formula, space group, theory, theoretical VBM–CBM gap [eV], observed
Li3LaTi2Ta2O12, Pn-3, HSE06, 3.93, -
lanthanum tungsten boride LaWB₄, "Cmmm, no. 65", HSE06, 0.00, -
CaTa2O4, Pbcn, HSE06, 2.23, -
gallium telluride Ga₂Te₅, "Pnnm, no. 58", HSE06, 1.48, "Ga2Te5 (I4/m): smallest direct gap = 1.36 eV (film, optical absorption corrected for scattering)"
potassium thallium phosphide K₂TlP₇, "Cc, no. 9", evGW0, 2.71, -
lithium aluminum titanium oxide LiAlTiO₄, "P4₃22, no. 95", r2SCANh, 4.42, -
thallium copper hafnium sulfide TlCuHfS₃, "Pnma, no. 62", HSE06, 1.60, -
Ca2YAsSe2, Immm, TASK, 1.26, -
GaGePt₃SiTi₃, "Cm, no. 8", r²SCAN, 0.00, -
nickel gallium arsenide Ni₂GaAs, "Pmn2₁, no. 31", PBEsol, 0.00, -
TiSnO4, Cmmm, G0W0 with spin-orbit coupling, 3.66, -
potassium mercury chloride K₂HgCl₄, "Pbam, no. 55", DD-r2SCANH with spin-orbit coupling, 5.31, -
Ba₂O₆SbSn, "R3m, no. 160", r2SCAN+rVV10, 0.00, -
MnF3, R-3c, r²SCAN, 0.00, -
barium zinc tin germanide Ba₄Zn₄Sn₁₈Ge, "I-43m, no. 217", HSE06, 0.43, -
Cl₃O₃Ta₂, "Pmmm, no. 47", HSE06, 1.72, -
NF₃·HF, "Cm, no. 8", HSE06, 8.22, -
La2Ti4O11, P63, HSE06, 3.86, -
barium cadmium zinc antimonide BaCdZnSb₂, "Pnma, no. 62", HSE06+D3, 0.43, -
As₂Cs₅GeSb, "Pnma, no. 62", HSE06, 1.11, -
calcium copper phosphide CaCuP, "P6₃/mmc, no. 194", r2SCAN+rVV10, 0.00, "CaCuP (hexagonal, planar Cu-P sheets, P63/mmc): band gap = 0.9 eV (film, optical transmission and reflection)"
Ga₂GeS, "I-42d, no. 122", an optimally tuned hybrid with spin-orbit coupling, 1.60, -
cubic GeTe, "Fm-3m, no. 225", TASK, 0.13, GeTe (R3m): optical gap = 0.5 eV
SSeW, "P-3m1, no. 164", HSE06+D3, 1.12, "SSeW (P3m1): optical gap = 1.89 eV (film, 1 layer, 4 K, reflectance contrast and photoluminescence)"
cobalt ruthenium silicide CoRuSi₃, "P-4c2, no. 116", HSE06, 0.00, -
AgPSe₄Zn, "I-4, no. 82", r2SCAN+rVV10, 1.76, -
KSn2N2, R-3m, r2SCAN+rVV10, 0.00, -
Al6As4O15, P-1, r²SCAN, 4.37, -
Ca6CBi2O, Fm-3m, r²SCAN, 0.81, -
lithium titanium molybdenum oxide Li₂TiMoO₆, "R3, no. 146", r2SCANh, 4.44, -
lanthanum gallium aluminum oxide La₃Ga₃Al₂O₁₂, "Ia-3d, no. 230", HSE06, 5.02, -
YI3, R-3c, G0W0 with spin-orbit coupling, 4.16, -